Calculated properties

Ra2LuBiO6 in C2/m, on the lattice of Ra2LaBiO6 by DFT (LDA) => calculated band gap 0.93 eV
BeZnS2 in #156, -2% [1-100] uniaxial strain by DFT (LDA) => calculated band gap 2.87 eV
Hf2ZrTaTi8 in C2/m by OFR2 => calculated band gap 0.00 eV
Mg5Ti3 in I4/mmm by rev-vdW-DF2 => calculated band gap 0.00 eV
zinc blende ZnS by GLLB-SC => calculated band gap 3.64 eV [lab value: band gap = 3.7 eV (sphalerite, 0 K)]
Ta2W4Mo in R-3m by hybrid DFT (HSE06) => calculated band gap 0.00 eV
TaNi6Sn in #123 by WC => calculated band gap 0.00 eV
RbCsAg4P2 in I-4m2 by HISS+SOC => calculated band gap 1.73 eV
selenium disulphide in #5, +1.5% [010] uniaxial strain by PBEsol+D3 => calculated band gap 1.32 eV
Ba2CuNiO4 in #12, -3% equibiaxial strain in (001), other strain components zero by PBEsol+SOC => calculated band gap 0.30 eV
chromium silicon tritelluride in #148, uniaxial [1-100] strain of +2.4%, laterally clamped by rVV10 => calculated band gap 0.37 eV [lab value: unstrained CrSiTe3 (layered rhombohedral R-3): band gap = 0.4 eV (single crystal, 300 K, UV-visible absorption)]
GaAlNP in #160, under biaxial strain of -1% in the (0001) plane by hybrid DFT (HSE06) => calculated band gap 0.00 eV